Simulation summary

DFT-LDA run on Si3Ge5 (space group Cm, No. 8), +0.5% biaxial strain in the (001) plane finished: calculated min. direct gap = 0.219 eV
MACE-MPA-0 (machine-learned potential) run on CuAlO2 (space group P3m1, No. 156) finished: bulk modulus K = 91 GPa; vs experiment: CuAlO2 (R-3m): bulk modulus 200 GPa (high-pressure X-ray diffraction)
rev-vdW-DF2 run on SnGeSeTe (space group Pmc21, No. 26), +2% biaxial strain in the (100) plane finished: E_strain = 2.783 meV per atom, avg. in-plane stress (+ = tension) = 0.800 GPa
GGA-PBE run on RhPd2 (space group C2/m, No. 12), -1.5% uniaxial strain along [100] finished: V/N = 15 Å³/atom
DFT-LDA run on TiNbAlC (space group P-3m1, No. 164) finished: DOS near EF (about ±0.2 eV) = 0.310 states/eV per atom
AM05 run on tetragonal LaOCl (space group P4/nmm, No. 129), +3% biaxial strain in the (001) plane finished: V/N = 20 Å³/atom; vs experiment: unstrained LaOCl (P4/nmm): volume 19.46 Å³/atom (diffraction)
PBE+D3 run on Al2AsSb (space group P3m1, No. 156) finished: E_form = -0.3 eV atom⁻¹
DFT-LDA run on MnCuInAl (space group P4mm, No. 99) finished: net magnetization = 0.6 Bohr magnetons per atom
GGA-PBE run on MnFeTi4O8 (space group F-43m, No. 216), +2% biaxial strain in the (001) plane, other dimensions held (remark: doubtful) finished: net magnetization = 0.4 Bohr magnetons per atom
PBE+rVV10L run on NbMo2S3Se3 (space group P3m1, No. 156), +1.5% biaxial strain in the (0001) plane finished: DOS near EF (about ±0.2 eV) = 0.296 states/eV per atom
r²SCAN run on hexagonal Na3Sb (space group P63/mmc, No. 194) finished: hole effective mass (harmonic mean over directions) = 0.352 m_0
rSCAN run on HfTi3O8 (space group C2/m, No. 12) finished: V/N = 11 Å³/atom
rSCAN run on NaNS2 (space group Imm2, No. 44) finished: hole effective mass (harmonic mean over directions) = 2.532 m_0
RPBE run on Bi2O2Se (space group I4/mmm) finished: V/N = 20 Å³/atom; vs experiment: volume 18.49 Å³/atom (diffraction)
GGA-PBEsol run on GdZnTl (space group P63/mmc, No. 194), +1.6% biaxial strain in the (0001) plane, other dimensions held finished: maximum local spin moment = 6.886 μB, avg. in-plane stress (+ = tension) = 2.653 GPa
DFT-LDA run on In3GaAs4 (space group R3m, No. 160), -0.8% biaxial strain in the (0001) plane finished: V/N = 26 Å³/atom